Simulation summary

| formula | space group | case | functional | result | lab value |
|---|---|---|---|---|---|
| MgCd3Te4 | Pmm2 | +3.6% shear strain between [001] and [010] | HISS | softest optical mode frequency at q = 0 (negative if unstable) 36.68 1/cm | - |
| LiBrF2 | R-3m, #166 | - | r2SCAN-L | V/N 15 Å^3/atom | - |
| IrPdCuGa | F-43m, #216 | P = 10 GPa | PET-OMat-S (machine-learned potential) | V/N 13 Å^3/atom | - |
| TaRu5 | Cmmm, #65 | - | r2SCAN+rVV10 | N(E) within ~0.2 eV of EF 0.936 states/eV per atom | - |
| MgHgC4N4S4 | I-4 | - | HSE | theoretical direct gap Eg,dir 3.926 eV | - |
| Cd4Zn4S5Se3 | R3m | - | GGA-PBEsol | electron effective mass m* 0.11 mₑ | - |
| RuIn3 | P42/mnm, #136 | biaxially strained by -1.2% in the (110) plane | GGA-PBEsol | softest optical mode frequency at q = 0 (negative if unstable) 49.64 1/cm; mean phonon thermal conductivity κph at a temperature of 300 K 4.154 W/mK; 300 K lattice thermal conductivity (LTC) transverse to the c axis 4.441 W/mK; lattice thermal conductivity κL along c at 300 K 3.580 W/mK; κl,avg (300 K, no isotope scattering) 4.171 W/mK | unstrained RuIn3 (P42/mnm): thermal conductivity 2 W/(m K) (polycrystal, 290 K, steady state); unstrained RuIn3 (P42/mnm): thermal conductivity 5.5 W/(m K) (300 K, less the electrons' part, lattice part) |
| Heusler LaAg2In | - | - | HISS | theoretical energy band gap 0.0 eV | - |
| NbNi2 | Cmcm | - | DFT-LDA | theoretical energy band gap 0.0 eV | - |
| Mg2HfTiO6 | R3, #146 | ε = +1.5% along [0001], all other strain components zero | GGA-PBEsol | softest optical mode frequency at q = 0 (negative if unstable) 183.5 1/cm; average ε∞ 4.721; n∞ (orientational average) 2.173; birefringence (ne − no) -0.044 | - |
| Nb2Ag | I4/mmm, #139 | - | GGA-PBEsol | c-axis resistivity scaling figure of merit (ρ0λ) 13.88 10⁻¹⁶ Ω m² | - |
| YNiSiN | P4/nmm | on the lattice of LaNiSiN | r²SCAN | N(E) within ~0.2 eV of EF 0.427 states/eV per atom | - |
| Y2Pd2PBiO2 | P4mm, #99 | - | r2SCAN+D3(BJ)-ATM | N(E) within ~0.2 eV of EF 0.707 states/eV per atom | - |
| ScRhZn2 | I4/mmm | - | PET-OMat-S (machine-learned potential) | compression modulus 114 GPa | - |
| Ca2SnSeS2 | C2, #5 | - | r²SCAN | theoretical energy band gap 1.6 eV | - |
| TiTa4NbC6 | P3m1, #156 | - | GGA-PBEsol | V/N 11 Å^3/atom | - |